Simulation summary

According to DFT-HSE06, TiO₂ (titanium(IV) oxide) (No. 60) has a theoretical smallest valence-to-conduction band separation at the same k-point of 3.50 eV. Measurements on TiO2 (anatase, I41/amd) find a smallest direct gap of 3.98 eV (experiment quoted from earlier work).
According to DFT-r2SCAN, Ca1 Lu4 Na1 O8 Rb1 (No. 11) has an elastic shear modulus of 31 GPa and a modulus of elasticity of 81 GPa.
At the r2SCAN, harmonic level, double perovskite Ba₂ScNbO₆ shows a softest optical mode frequency at the Γ point (r2SCAN, negative for an unstable mode) of 109 cm⁻¹, a highest zone-centre mode frequency from r²SCAN, neglecting LO–TO splitting of 794 cm⁻¹, a r2SCAN frequency of the softest cell-doubling mode (imaginary shown as negative) of 89 cm⁻¹, a largest imaginary phonon frequency (r2SCAN, given as negative, 0 if none) of 0 cm⁻¹, a maximum phonon frequency (r2SCAN) of 794 cm⁻¹ and a ⟨ωph⟩ (r2SCAN) of 300 cm⁻¹.
According to DFT-r2SCAN, Li7 Nb1 O6 (No. 146) has a ρ of 3.08 g/cm^3, a formation energy ΔEcp relative to the most competing phases of 39 meV/atom and a cohesive energy (E_coh) of 4.79 eV per atom.
According to r2SCAN+rVV10, Tl₂Se₃ (dithallium triselenide) (No. 166) has a V/N of 25.8 Å³ per atom.
According to DFT-r2SCAN, the (001) face of Al1 K1 Sb4 (No. 62) has a specific surface energy of 0.45 J/m².
According to DFT-HSE06, Ba1 Cu7 Hg1 In7 O16 (No. 12) has a theoretical bandgap of 1.66 eV.
According to DFT-r2SCAN, Hf4 O37 S1 Zr16 (No. 1) has a V/N of 12.4 Å³ per atom.
At the r2SCAN+rVV10 level, ordered Mg₀.₂₅Zn₀.₇₅O (No. 26) shows a net magnetization of 0.00 μB per atom.
According to DFT-r2SCAN, SrPr2Lu2O7 (P21) has a formation energy per atom of -3.57 eV per atom.
At the DFT-r2SCAN level, Ba1 Ca2 F1 H5 (No. 150) shows a ρ of 3.07 g/cm^3 and a cohesive energy (E_coh) of 3.28 eV per atom.
At the r2SCAN+U level, Ba4Cu3O6(CO3) (R3m) shows a formation energy per atom of -2.04 eV per atom.
At the DFT-r2SCAN level, the (3-2-12) face of As5 Lu3 O12 (No. 146) (remark: may be polar) shows a specific surface energy of 0.76 J/m².
At the DFT-r2SCAN level, the (20-23) face of Hf2 In1 (No. 194) shows a specific surface energy of 1.58 J/m².
At the DFT-r2SCAN level, Co2 Fe1 V1 (No. 123) shows an elastic shear modulus of 93 GPa and a modulus of elasticity of 241 GPa.
According to DFT-r2SCAN, the (011) face of Ir2 P1 Ru2 Si3 (No. 14) has a specific surface energy of 1.95 J/m².